First-principles data

[DFT (r2SCAN)] magnesium antimonide (P-3m1), uniaxial strain ε = -1% along [11-20]: volume = 26.1 Å³ per atom; vs experiment: unstrained Mg3Sb2 (P-3m1): volume = 26.18 Å³/atom (diffraction)
[Stillinger-Weber (force field)] Zn4Se3S (P-43m): energy of mixing from ZnSe and ZnS in the F-43m structure = 5.828 meV/atom